Simulation summary

* Sr2GeO4 (strontium orthogermanate) in P2_1/c, temperature: 300: Boltzmann equation in PET-MAD, on a structure that the potential relaxed and DFT didn't wave-like tunneling fraction of κ_L at room temperature from the Boltzmann transport equation with a machine learning potential 23.36 %, fractional four-phonon scattering rate Γ_4/Γ_tot of heat-carrying phonons at room temperature from the Boltzmann transport equation (BTE) using an ML interatomic potential 8.2 %, phonon MFP at 50% of cumulative κ_L at room temperature from the Boltzmann transport equation with an MLIP 11.8 nm, lattice thermal conductivity κ_a at room temperature (Boltzmann transport, ML potential) 1.89 W m-1 K-1, lattice thermal conductivity along the b axis at room temperature from the Boltzmann transport equation with a machine-learning potential 2.56 W m-1 K-1, c-axis κ_lat at room temperature from Boltzmann transport with a machine-learned force field 1.58 W m-1 K-1
* Pt2MgBaO6 in Cmcm, temperature: 300: Boltzmann equation in PET-MAD, on a structure that the potential relaxed and DFT didn't wave-like tunneling fraction of κ_L at room temperature from the Boltzmann transport equation with a machine learning potential 1.23 %, fractional four-phonon scattering rate Γ_4/Γ_tot of heat-carrying phonons at room temperature from the Boltzmann transport equation (BTE) using an ML interatomic potential 6.4 %, phonon MFP at 50% of cumulative κ_L at room temperature from the Boltzmann transport equation with an MLIP 55.6 nm, lattice thermal conductivity κ_a at room temperature (Boltzmann transport, ML potential) 15.02 W m-1 K-1, lattice thermal conductivity along the b axis at room temperature from the Boltzmann transport equation with a machine-learning potential 16.35 W m-1 K-1, c-axis κ_lat at room temperature from Boltzmann transport with a machine-learned force field 4.18 W m-1 K-1
* CoTlAsO4 in P2_1, temperature: 300: Boltzmann equation in PET-OMat, on a structure that the potential relaxed and DFT didn't wave-like tunneling fraction of κ_L at room temperature from the Boltzmann transport equation with a machine learning potential 55.64 %, fractional four-phonon scattering rate Γ_4/Γ_tot of heat-carrying phonons at room temperature from the Boltzmann transport equation (BTE) using an ML interatomic potential 22.7 %, phonon MFP at 50% of cumulative κ_L at room temperature from the Boltzmann transport equation with an MLIP 1.3 nm, lattice thermal conductivity κ_a at room temperature (Boltzmann transport, ML potential) 0.39 W m-1 K-1, lattice thermal conductivity along the b axis at room temperature from the Boltzmann transport equation with a machine-learning potential 0.73 W m-1 K-1, c-axis κ_lat at room temperature from Boltzmann transport with a machine-learned force field 0.50 W m-1 K-1
* AgMg3YBaSb4 in P2_1/m, temperature: 300: Boltzmann equation in PET-MAD, on a structure that the potential relaxed and DFT didn't wave-like tunneling fraction of κ_L at room temperature from the Boltzmann transport equation with a machine learning potential 10.53 %, fractional four-phonon scattering rate Γ_4/Γ_tot of heat-carrying phonons at room temperature from the Boltzmann transport equation (BTE) using an ML interatomic potential 10.6 %, phonon MFP at 50% of cumulative κ_L at room temperature from the Boltzmann transport equation with an MLIP 33.5 nm, lattice thermal conductivity κ_a at room temperature (Boltzmann transport, ML potential) 1.25 W m-1 K-1, lattice thermal conductivity along the b axis at room temperature from the Boltzmann transport equation with a machine-learning potential 1.68 W m-1 K-1, c-axis κ_lat at room temperature from Boltzmann transport with a machine-learned force field 1.28 W m-1 K-1
* Y2Ti2O5S2 (YTOS) in I4/mmm, temperature: 300: Boltzmann equation in PET-MAD, on a structure that the potential relaxed and DFT didn't wave-like tunneling fraction of κ_L at room temperature from the Boltzmann transport equation with a machine learning potential 7.37 %, fractional four-phonon scattering rate Γ_4/Γ_tot of heat-carrying phonons at room temperature from the Boltzmann transport equation (BTE) using an ML interatomic potential 5.6 %, phonon MFP at 50% of cumulative κ_L at room temperature from the Boltzmann transport equation with an MLIP 18.0 nm, lattice thermal conductivity κ_a at room temperature (Boltzmann transport, ML potential) 8.03 W m-1 K-1, lattice thermal conductivity along the b axis at room temperature from the Boltzmann transport equation with a machine-learning potential 8.03 W m-1 K-1, c-axis κ_lat at room temperature from Boltzmann transport with a machine-learned force field 3.07 W m-1 K-1
* Na2CuAuO4 in P2/m, temperature: 300: Boltzmann equation in PET-MAD, on a structure that the potential relaxed and DFT didn't wave-like tunneling fraction of κ_L at room temperature from the Boltzmann transport equation with a machine learning potential 3.13 %, fractional four-phonon scattering rate Γ_4/Γ_tot of heat-carrying phonons at room temperature from the Boltzmann transport equation (BTE) using an ML interatomic potential 10.4 %, phonon MFP at 50% of cumulative κ_L at room temperature from the Boltzmann transport equation with an MLIP 16.2 nm, lattice thermal conductivity κ_a at room temperature (Boltzmann transport, ML potential) 2.61 W m-1 K-1, lattice thermal conductivity along the b axis at room temperature from the Boltzmann transport equation with a machine-learning potential 24.89 W m-1 K-1, c-axis κ_lat at room temperature from Boltzmann transport with a machine-learned force field 4.68 W m-1 K-1
* CsTlBa2V2O8 in P21, temperature: 300: Boltzmann equation in PET-MAD, on a structure that the potential relaxed and DFT didn't wave-like tunneling fraction of κ_L at room temperature from the Boltzmann transport equation with a machine learning potential 55.39 %, fractional four-phonon scattering rate Γ_4/Γ_tot of heat-carrying phonons at room temperature from the Boltzmann transport equation (BTE) using an ML interatomic potential 22.6 %, phonon MFP at 50% of cumulative κ_L at room temperature from the Boltzmann transport equation with an MLIP 1.7 nm, lattice thermal conductivity κ_a at room temperature (Boltzmann transport, ML potential) 0.64 W m-1 K-1, lattice thermal conductivity along the b axis at room temperature from the Boltzmann transport equation with a machine-learning potential 0.47 W m-1 K-1, c-axis κ_lat at room temperature from Boltzmann transport with a machine-learned force field 0.55 W m-1 K-1
* W6HfO14 in P3, temperature: 300, grain: 50: Boltzmann equation in PET-MAD, on a structure that the potential relaxed and DFT didn't wave-like tunneling fraction of κ_L at room temperature from the Boltzmann transport equation with a machine learning potential 1.18 %, fractional four-phonon scattering rate Γ_4/Γ_tot of heat-carrying phonons at room temperature from the Boltzmann transport equation (BTE) using an ML interatomic potential 2.1 %, phonon MFP at 50% of cumulative κ_L at room temperature from the Boltzmann transport equation with an MLIP 139.6 nm, lattice thermal conductivity κ_a at room temperature (Boltzmann transport, ML potential) 17.71 W m-1 K-1, lattice thermal conductivity along the b axis at room temperature from the Boltzmann transport equation with a machine-learning potential 17.71 W m-1 K-1, c-axis κ_lat at room temperature from Boltzmann transport with a machine-learned force field 15.88 W m-1 K-1
* TlAsS2 in Cc, temperature: 300: Boltzmann equation in PET-MAD, on a structure that the potential relaxed and DFT didn't wave-like tunneling fraction of κ_L at room temperature from the Boltzmann transport equation with a machine learning potential 21.68 %, fractional four-phonon scattering rate Γ_4/Γ_tot of heat-carrying phonons at room temperature from the Boltzmann transport equation (BTE) using an ML interatomic potential 19.3 %, phonon MFP at 50% of cumulative κ_L at room temperature from the Boltzmann transport equation with an MLIP 5.1 nm, lattice thermal conductivity κ_a at room temperature (Boltzmann transport, ML potential) 0.51 W m-1 K-1, lattice thermal conductivity along the b axis at room temperature from the Boltzmann transport equation with a machine-learning potential 0.24 W m-1 K-1, c-axis κ_lat at room temperature from Boltzmann transport with a machine-learned force field 0.79 W m-1 K-1; vs observed: TlAsS2 (P21/c): thermal conductivity = 0.95 W/(m K) (300 K)
* Al2BeGeN4 in I-42m, temperature: 300: Boltzmann equation in PET-MAD, on a structure that the potential relaxed and DFT didn't wave-like tunneling fraction of κ_L at room temperature from the Boltzmann transport equation with a machine learning potential 0.18 %, fractional four-phonon scattering rate Γ_4/Γ_tot of heat-carrying phonons at room temperature from the Boltzmann transport equation (BTE) using an ML interatomic potential 1.6 %, phonon MFP at 50% of cumulative κ_L at room temperature from the Boltzmann transport equation with an MLIP 208.4 nm, lattice thermal conductivity κ_a at room temperature (Boltzmann transport, ML potential) 91.84 W m-1 K-1, lattice thermal conductivity along the b axis at room temperature from the Boltzmann transport equation with a machine-learning potential 91.84 W m-1 K-1, c-axis κ_lat at room temperature from Boltzmann transport with a machine-learned force field 84.59 W m-1 K-1
* GaKGe3As2 in R3m, temperature: 300: Boltzmann equation in PET-MAD, on a structure that the potential relaxed and DFT didn't wave-like tunneling fraction of κ_L at room temperature from the Boltzmann transport equation with a machine learning potential 2.09 %, fractional four-phonon scattering rate Γ_4/Γ_tot of heat-carrying phonons at room temperature from the Boltzmann transport equation (BTE) using an ML interatomic potential 10.8 %, phonon MFP at 50% of cumulative κ_L at room temperature from the Boltzmann transport equation with an MLIP 23.7 nm, lattice thermal conductivity κ_a at room temperature (Boltzmann transport, ML potential) 6.71 W m-1 K-1, lattice thermal conductivity along the b axis at room temperature from the Boltzmann transport equation with a machine-learning potential 6.71 W m-1 K-1, c-axis κ_lat at room temperature from Boltzmann transport with a machine-learned force field 2.04 W m-1 K-1
* SnGa2HgP4 in I-4, temperature: 300, grain: 50: Boltzmann equation in PET-MAD, on a structure that the potential relaxed and DFT didn't wave-like tunneling fraction of κ_L at room temperature from the Boltzmann transport equation with a machine learning potential 0.72 %, fractional four-phonon scattering rate Γ_4/Γ_tot of heat-carrying phonons at room temperature from the Boltzmann transport equation (BTE) using an ML interatomic potential 15.9 %, phonon MFP at 50% of cumulative κ_L at room temperature from the Boltzmann transport equation with an MLIP 127.6 nm, lattice thermal conductivity κ_a at room temperature (Boltzmann transport, ML potential) 10.62 W m-1 K-1, lattice thermal conductivity along the b axis at room temperature from the Boltzmann transport equation with a machine-learning potential 10.62 W m-1 K-1, c-axis κ_lat at room temperature from Boltzmann transport with a machine-learned force field 8.64 W m-1 K-1
* MgCuF4 in C2/m, temperature: 300: Boltzmann equation in PET-MAD, on a structure that the potential relaxed and DFT didn't wave-like tunneling fraction of κ_L at room temperature from the Boltzmann transport equation with a machine learning potential 4.69 %, fractional four-phonon scattering rate Γ_4/Γ_tot of heat-carrying phonons at room temperature from the Boltzmann transport equation (BTE) using an ML interatomic potential 9.2 %, phonon MFP at 50% of cumulative κ_L at room temperature from the Boltzmann transport equation with an MLIP 11.4 nm, lattice thermal conductivity κ_a at room temperature (Boltzmann transport, ML potential) 6.90 W m-1 K-1, lattice thermal conductivity along the b axis at room temperature from the Boltzmann transport equation with a machine-learning potential 8.69 W m-1 K-1, c-axis κ_lat at room temperature from Boltzmann transport with a machine-learned force field 9.82 W m-1 K-1
* LiTaTe2 in P63/mmc, temperature: 300: Boltzmann equation in PET-MAD, on a structure that the potential relaxed and DFT didn't wave-like tunneling fraction of κ_L at room temperature from the Boltzmann transport equation with a machine learning potential 1.51 %, fractional four-phonon scattering rate Γ_4/Γ_tot of heat-carrying phonons at room temperature from the Boltzmann transport equation (BTE) using an ML interatomic potential 11.5 %, phonon MFP at 50% of cumulative κ_L at room temperature from the Boltzmann transport equation with an MLIP 28.8 nm, lattice thermal conductivity κ_a at room temperature (Boltzmann transport, ML potential) 6.53 W m-1 K-1, lattice thermal conductivity along the b axis at room temperature from the Boltzmann transport equation with a machine-learning potential 6.53 W m-1 K-1, c-axis κ_lat at room temperature from Boltzmann transport with a machine-learned force field 1.99 W m-1 K-1
* Zn3MgO4 in R3m, temperature: 300, grain: 20: Boltzmann equation in PET-MAD, on a structure that the potential relaxed and DFT didn't wave-like tunneling fraction of κ_L at room temperature from the Boltzmann transport equation with a machine learning potential 0.94 %, fractional four-phonon scattering rate Γ_4/Γ_tot of heat-carrying phonons at room temperature from the Boltzmann transport equation (BTE) using an ML interatomic potential 9.5 %, phonon MFP at 50% of cumulative κ_L at room temperature from the Boltzmann transport equation with an MLIP 85.1 nm, lattice thermal conductivity κ_a at room temperature (Boltzmann transport, ML potential) 41.96 W m-1 K-1, lattice thermal conductivity along the b axis at room temperature from the Boltzmann transport equation with a machine-learning potential 41.96 W m-1 K-1, c-axis κ_lat at room temperature from Boltzmann transport with a machine-learned force field 24.77 W m-1 K-1
* LaSrAgTe3 in Pnma, temperature: 300: Boltzmann equation in PET-MAD, on a structure that the potential relaxed and DFT didn't wave-like tunneling fraction of κ_L at room temperature from the Boltzmann transport equation with a machine learning potential 15.03 %, fractional four-phonon scattering rate Γ_4/Γ_tot of heat-carrying phonons at room temperature from the Boltzmann transport equation (BTE) using an ML interatomic potential 9.6 %, phonon MFP at 50% of cumulative κ_L at room temperature from the Boltzmann transport equation with an MLIP 13.8 nm, lattice thermal conductivity κ_a at room temperature (Boltzmann transport, ML potential) 0.75 W m-1 K-1, lattice thermal conductivity along the b axis at room temperature from the Boltzmann transport equation with a machine-learning potential 1.33 W m-1 K-1, c-axis κ_lat at room temperature from Boltzmann transport with a machine-learned force field 0.64 W m-1 K-1
* VPbTl2O4 in P2_1/m, temperature: 300: Boltzmann equation in PET-OMat, on a structure that the potential relaxed and DFT didn't wave-like tunneling fraction of κ_L at room temperature from the Boltzmann transport equation with a machine learning potential 28.04 %, fractional four-phonon scattering rate Γ_4/Γ_tot of heat-carrying phonons at room temperature from the Boltzmann transport equation (BTE) using an ML interatomic potential 16.4 %, phonon MFP at 50% of cumulative κ_L at room temperature from the Boltzmann transport equation with an MLIP 9.4 nm, lattice thermal conductivity κ_a at room temperature (Boltzmann transport, ML potential) 0.75 W m-1 K-1, lattice thermal conductivity along the b axis at room temperature from the Boltzmann transport equation with a machine-learning potential 1.33 W m-1 K-1, c-axis κ_lat at room temperature from Boltzmann transport with a machine-learned force field 0.42 W m-1 K-1
* BeCuO2 in P4_2/mmc, temperature: 300: Boltzmann equation in PET-OMat, on a structure that the potential relaxed and DFT didn't wave-like tunneling fraction of κ_L at room temperature from the Boltzmann transport equation with a machine learning potential 1.00 %, fractional four-phonon scattering rate Γ_4/Γ_tot of heat-carrying phonons at room temperature from the Boltzmann transport equation (BTE) using an ML interatomic potential 4.0 %, phonon MFP at 50% of cumulative κ_L at room temperature from the Boltzmann transport equation with an MLIP 78.5 nm, lattice thermal conductivity κ_a at room temperature (Boltzmann transport, ML potential) 66.07 W m-1 K-1, lattice thermal conductivity along the b axis at room temperature from the Boltzmann transport equation with a machine-learning potential 66.07 W m-1 K-1, c-axis κ_lat at room temperature from Boltzmann transport with a machine-learned force field 42.41 W m-1 K-1
* MgK2Cl4 in Pnma, temperature: 300: Boltzmann equation in PET-MAD, on a structure that the potential relaxed and DFT didn't wave-like tunneling fraction of κ_L at room temperature from the Boltzmann transport equation with a machine learning potential 32.25 %, fractional four-phonon scattering rate Γ_4/Γ_tot of heat-carrying phonons at room temperature from the Boltzmann transport equation (BTE) using an ML interatomic potential 19.4 %, phonon MFP at 50% of cumulative κ_L at room temperature from the Boltzmann transport equation with an MLIP 6.6 nm, lattice thermal conductivity κ_a at room temperature (Boltzmann transport, ML potential) 0.54 W m-1 K-1, lattice thermal conductivity along the b axis at room temperature from the Boltzmann transport equation with a machine-learning potential 0.71 W m-1 K-1, c-axis κ_lat at room temperature from Boltzmann transport with a machine-learned force field 1.05 W m-1 K-1
* TlCuCd2Sb2S6 in I-42m, temperature: 300: Boltzmann equation in PET-MAD, on a structure that the potential relaxed and DFT didn't wave-like tunneling fraction of κ_L at room temperature from the Boltzmann transport equation with a machine learning potential 39.20 %, fractional four-phonon scattering rate Γ_4/Γ_tot of heat-carrying phonons at room temperature from the Boltzmann transport equation (BTE) using an ML interatomic potential 17.4 %, phonon MFP at 50% of cumulative κ_L at room temperature from the Boltzmann transport equation with an MLIP 3.5 nm, lattice thermal conductivity κ_a at room temperature (Boltzmann transport, ML potential) 0.45 W m-1 K-1, lattice thermal conductivity along the b axis at room temperature from the Boltzmann transport equation with a machine-learning potential 0.45 W m-1 K-1, c-axis κ_lat at room temperature from Boltzmann transport with a machine-learned force field 0.41 W m-1 K-1
* Mg6LuKSe4S4 in P-3m1, temperature: 300: Boltzmann equation in PET-MAD, on a structure that the potential relaxed and DFT didn't wave-like tunneling fraction of κ_L at room temperature from the Boltzmann transport equation with a machine learning potential 2.00 %, fractional four-phonon scattering rate Γ_4/Γ_tot of heat-carrying phonons at room temperature from the Boltzmann transport equation (BTE) using an ML interatomic potential 12.0 %, phonon MFP at 50% of cumulative κ_L at room temperature from the Boltzmann transport equation with an MLIP 28.9 nm, lattice thermal conductivity κ_a at room temperature (Boltzmann transport, ML potential) 10.24 W m-1 K-1, lattice thermal conductivity along the b axis at room temperature from the Boltzmann transport equation with a machine-learning potential 10.24 W m-1 K-1, c-axis κ_lat at room temperature from Boltzmann transport with a machine-learned force field 1.80 W m-1 K-1
* InSiSb in Imm2, temperature: 300: Boltzmann equation in PET-MAD, on a structure that the potential relaxed and DFT didn't wave-like tunneling fraction of κ_L at room temperature from the Boltzmann transport equation with a machine learning potential 0.34 %, fractional four-phonon scattering rate Γ_4/Γ_tot of heat-carrying phonons at room temperature from the Boltzmann transport equation (BTE) using an ML interatomic potential 17.5 %, phonon MFP at 50% of cumulative κ_L at room temperature from the Boltzmann transport equation with an MLIP 150.0 nm, lattice thermal conductivity κ_a at room temperature (Boltzmann transport, ML potential) 16.07 W m-1 K-1, lattice thermal conductivity along the b axis at room temperature from the Boltzmann transport equation with a machine-learning potential 10.24 W m-1 K-1, c-axis κ_lat at room temperature from Boltzmann transport with a machine-learned force field 12.09 W m-1 K-1
* HfSe3 (hafnium triselenide) in P2_1/m, temperature: 300: Boltzmann equation in PET-MAD, on a structure that the potential relaxed and DFT didn't wave-like tunneling fraction of κ_L at room temperature from the Boltzmann transport equation with a machine learning potential 2.76 %, fractional four-phonon scattering rate Γ_4/Γ_tot of heat-carrying phonons at room temperature from the Boltzmann transport equation (BTE) using an ML interatomic potential 11.2 %, phonon MFP at 50% of cumulative κ_L at room temperature from the Boltzmann transport equation with an MLIP 36.2 nm, lattice thermal conductivity κ_a at room temperature (Boltzmann transport, ML potential) 3.40 W m-1 K-1, lattice thermal conductivity along the b axis at room temperature from the Boltzmann transport equation with a machine-learning potential 7.06 W m-1 K-1, c-axis κ_lat at room temperature from Boltzmann transport with a machine-learned force field 0.41 W m-1 K-1
* Cd2SiS4 in I-4, temperature: 300: Boltzmann equation in PET-MAD, on a structure that the potential relaxed and DFT didn't wave-like tunneling fraction of κ_L at room temperature from the Boltzmann transport equation with a machine learning potential 1.51 %, fractional four-phonon scattering rate Γ_4/Γ_tot of heat-carrying phonons at room temperature from the Boltzmann transport equation (BTE) using an ML interatomic potential 9.6 %, phonon MFP at 50% of cumulative κ_L at room temperature from the Boltzmann transport equation with an MLIP 121.2 nm, lattice thermal conductivity κ_a at room temperature (Boltzmann transport, ML potential) 4.80 W m-1 K-1, lattice thermal conductivity along the b axis at room temperature from the Boltzmann transport equation with a machine-learning potential 4.80 W m-1 K-1, c-axis κ_lat at room temperature from Boltzmann transport with a machine-learned force field 3.56 W m-1 K-1
* La2Hf2O7 (lanthanum hafnate) in Fd-3m, temperature: 300: Boltzmann equation in PET-MAD, on a structure that the potential relaxed and DFT didn't wave-like tunneling fraction of κ_L at room temperature from the Boltzmann transport equation with a machine learning potential 22.12 %, fractional four-phonon scattering rate Γ_4/Γ_tot of heat-carrying phonons at room temperature from the Boltzmann transport equation (BTE) using an ML interatomic potential 11.5 %, phonon MFP at 50% of cumulative κ_L at room temperature from the Boltzmann transport equation with an MLIP 11.2 nm, lattice thermal conductivity κ_a at room temperature (Boltzmann transport, ML potential) 2.61 W m-1 K-1, lattice thermal conductivity along the b axis at room temperature from the Boltzmann transport equation with a machine-learning potential 2.61 W m-1 K-1, c-axis κ_lat at room temperature from Boltzmann transport with a machine-learned force field 2.61 W m-1 K-1
* rhombohedral germanium telluride, temperature: 300: Boltzmann equation in PET-MAD, on a structure that the potential relaxed and DFT didn't wave-like tunneling fraction of κ_L at room temperature from the Boltzmann transport equation with a machine learning potential 1.00 %, fractional four-phonon scattering rate Γ_4/Γ_tot of heat-carrying phonons at room temperature from the Boltzmann transport equation (BTE) using an ML interatomic potential 18.0 %, phonon MFP at 50% of cumulative κ_L at room temperature from the Boltzmann transport equation with an MLIP 15.5 nm, lattice thermal conductivity κ_a at room temperature (Boltzmann transport, ML potential) 4.96 W m-1 K-1, lattice thermal conductivity along the b axis at room temperature from the Boltzmann transport equation with a machine-learning potential 4.96 W m-1 K-1, c-axis κ_lat at room temperature from Boltzmann transport with a machine-learned force field 2.69 W m-1 K-1; vs observed: thermal conductivity = 4.4 W/(m K), thermal conductivity = 7 W/(m K) (300 K)
* AlGe2P in Pmm2, temperature: 300: Boltzmann equation in PET-MAD, on a structure that the potential relaxed and DFT didn't wave-like tunneling fraction of κ_L at room temperature from the Boltzmann transport equation with a machine learning potential 1.25 %, fractional four-phonon scattering rate Γ_4/Γ_tot of heat-carrying phonons at room temperature from the Boltzmann transport equation (BTE) using an ML interatomic potential 7.5 %, phonon MFP at 50% of cumulative κ_L at room temperature from the Boltzmann transport equation with an MLIP 115.9 nm, lattice thermal conductivity κ_a at room temperature (Boltzmann transport, ML potential) 30.56 W m-1 K-1, lattice thermal conductivity along the b axis at room temperature from the Boltzmann transport equation with a machine-learning potential 15.73 W m-1 K-1, c-axis κ_lat at room temperature from Boltzmann transport with a machine-learned force field 21.78 W m-1 K-1
* Ir2SiS3 in P2_1, temperature: 300: Boltzmann equation in PET-MAD, on a structure that the potential relaxed and DFT didn't wave-like tunneling fraction of κ_L at room temperature from the Boltzmann transport equation with a machine learning potential 1.01 %, fractional four-phonon scattering rate Γ_4/Γ_tot of heat-carrying phonons at room temperature from the Boltzmann transport equation (BTE) using an ML interatomic potential 14.9 %, phonon MFP at 50% of cumulative κ_L at room temperature from the Boltzmann transport equation with an MLIP 105.8 nm, lattice thermal conductivity κ_a at room temperature (Boltzmann transport, ML potential) 9.98 W m-1 K-1, lattice thermal conductivity along the b axis at room temperature from the Boltzmann transport equation with a machine-learning potential 10.88 W m-1 K-1, c-axis κ_lat at room temperature from Boltzmann transport with a machine-learned force field 9.39 W m-1 K-1
* AlBeBS4 in I-4, temperature: 300, grain: 20: Boltzmann equation in PET-MAD, on a structure that the potential relaxed and DFT didn't wave-like tunneling fraction of κ_L at room temperature from the Boltzmann transport equation with a machine learning potential 0.23 %, fractional four-phonon scattering rate Γ_4/Γ_tot of heat-carrying phonons at room temperature from the Boltzmann transport equation (BTE) using an ML interatomic potential 3.2 %, phonon MFP at 50% of cumulative κ_L at room temperature from the Boltzmann transport equation with an MLIP 146.5 nm, lattice thermal conductivity κ_a at room temperature (Boltzmann transport, ML potential) 28.29 W m-1 K-1, lattice thermal conductivity along the b axis at room temperature from the Boltzmann transport equation with a machine-learning potential 28.29 W m-1 K-1, c-axis κ_lat at room temperature from Boltzmann transport with a machine-learned force field 39.21 W m-1 K-1
* Ga5AuTe8 in P-42m, temperature: 300: Boltzmann equation in PET-MAD, on a structure that the potential relaxed and DFT didn't wave-like tunneling fraction of κ_L at room temperature from the Boltzmann transport equation with a machine learning potential 20.66 %, fractional four-phonon scattering rate Γ_4/Γ_tot of heat-carrying phonons at room temperature from the Boltzmann transport equation (BTE) using an ML interatomic potential 13.9 %, phonon MFP at 50% of cumulative κ_L at room temperature from the Boltzmann transport equation with an MLIP 6.6 nm, lattice thermal conductivity κ_a at room temperature (Boltzmann transport, ML potential) 0.78 W m-1 K-1, lattice thermal conductivity along the b axis at room temperature from the Boltzmann transport equation with a machine-learning potential 0.78 W m-1 K-1, c-axis κ_lat at room temperature from Boltzmann transport with a machine-learned force field 0.20 W m-1 K-1
* Al2CuSi2As5 in C2, temperature: 300: Boltzmann equation in PET-MAD, on a structure that the potential relaxed and DFT didn't wave-like tunneling fraction of κ_L at room temperature from the Boltzmann transport equation with a machine learning potential 0.51 %, fractional four-phonon scattering rate Γ_4/Γ_tot of heat-carrying phonons at room temperature from the Boltzmann transport equation (BTE) using an ML interatomic potential 9.9 %, phonon MFP at 50% of cumulative κ_L at room temperature from the Boltzmann transport equation with an MLIP 287.2 nm, lattice thermal conductivity κ_a at room temperature (Boltzmann transport, ML potential) 21.58 W m-1 K-1, lattice thermal conductivity along the b axis at room temperature from the Boltzmann transport equation with a machine-learning potential 20.06 W m-1 K-1, c-axis κ_lat at room temperature from Boltzmann transport with a machine-learned force field 22.00 W m-1 K-1
* AlBe2AgO4 in R-3m, temperature: 300: Boltzmann equation in PET-MAD, on a structure that the potential relaxed and DFT didn't wave-like tunneling fraction of κ_L at room temperature from the Boltzmann transport equation with a machine learning potential 0.52 %, fractional four-phonon scattering rate Γ_4/Γ_tot of heat-carrying phonons at room temperature from the Boltzmann transport equation (BTE) using an ML interatomic potential 5.5 %, phonon MFP at 50% of cumulative κ_L at room temperature from the Boltzmann transport equation with an MLIP 40.5 nm, lattice thermal conductivity κ_a at room temperature (Boltzmann transport, ML potential) 86.49 W m-1 K-1, lattice thermal conductivity along the b axis at room temperature from the Boltzmann transport equation with a machine-learning potential 86.49 W m-1 K-1, c-axis κ_lat at room temperature from Boltzmann transport with a machine-learned force field 19.47 W m-1 K-1